* SrSnO3 (C2/m): rigid-ion Morse (force field) (remark: doubtful: it relaxed to a cell whose proportions differ from the given one's by over 8%) atomic volume 15.2 Å³ per atom [lab value: SrSnO3 (Pnma): volume = 13.13 Å³/atom (diffraction)]